When Hf2WSiO8 in R3m is calculated with r2SCAN+rVV10 (remark: doubtful: it includes the strain energy of another functional's geometry), the energy of formation is -2.8 eV per atom. When In2O3 (R-3c) is measured, the volume is 12.61 Å³/atom (diffraction). We ran PET-MAD-S 1.6 (machine-learned potential) on rh-indium sesquioxide and found that its volume is 13 Å³ per atom.